Computed values

crystal; symmetry; system; functional; result; experiment
rhombohedral Cr1 O2 Rb1; R-3m, #166; -; HSE06 hybrid DFT; calculated band gap 4.2 eV; -
monoclinic Mn1 Si2 Y2; C2/m, #12; -; r2SCAN meta-GGA; magnetization M 0.0 Bohr magnetons per atom; -
tetragonal B4 La1 Rh4; P4_2/n, #86; -; r2SCAN meta-GGA; "density 8.56 g/cm^3; energy above the lowest-energy combination of other phases 19 meV/atom; cohesive energy (E_coh) 6.26 eV atom⁻¹; electronic DOS g(E_F) 0.28 per eV per atom"; -
rhombohedral B2 Co1 O6 Rh1; R-3, #148; non-spin-polarized; r2SCAN+U; "G 140 GPa; Young's modulus 351 GPa"; -
trigonal Li1 O6 Ru1 U1; P-31c, #163; -; r2SCAN meta-GGA; magnetization M 0.0 Bohr magnetons per atom; -
triclinic Au1 Cl7 Ta1; P1, #1; non-spin-polarized; r2SCAN+D4; density 4.15 g/cm^3; -
monoclinic O3 U1; C2/m, #12; -; r2SCAN meta-GGA; "G 40 GPa; Young's modulus 103 GPa"; -
monoclinic K1 Mn1 O2; C2/m, #12; bands: r2scan; r2SCAN meta-GGA; "W (frontier d-orbital bandwidth) 2.30 eV; largest hopping integral in the frontier d bands 0.285 eV; spread in frontier d-orbital energies ε_d 1.16 eV"; -
stannite-type Cu2MnSnSe4; -; -; r2SCAN meta-GGA; calculated band gap 0.2 eV; Cu2MnSnSe4 (kesterite, I-4): band gap 0.88 eV (direct)
orthorhombic F7 Ir1 Mg1; Imma, #74; -; r2SCAN meta-GGA; "maximum atomic magnetic moment μ_max 0.86 μ_B; μ_0M 0.00 T; energy advantage of parallel spin alignment over the best alternative arrangement -2.1 meV per magnetic atom"; -
hexagonal B2 Gd1 Pt3; P6/mmm, #191; -; r2SCAN meta-GGA; "density 14.94 g/cm^3; energy above the lowest-energy combination of other phases 208 meV/atom; cohesive energy (E_coh) 6.18 eV atom⁻¹; electronic DOS g(E_F) 0.40 per eV per atom"; -
orthorhombic K2 Se4 Zn3; C222, #21; -; HSE06 hybrid DFT; mean atomic volume 26 Å3/atom; -
cubic K1 O3 Tc1; Pm-3m, #221; -; r2SCAN meta-GGA; E_form -1.8 eV atom⁻¹; -
tetragonal Co3 Fe1 Mn1 Se4; P-42m, #111; -; r2SCAN meta-GGA; mean atomic volume 19 Å3/atom; -
hexagonal Gd1 H1 Se1; P-6m2, #187; -; GGA-PBE; calculated minimum vertical gap between the valence and conduction bands 1.42 eV; -
hexagonal CrSi2; -; -; GGA-PBE; mean atomic volume 12 Å3/atom; volume 12.02 Å³/atom (diffraction)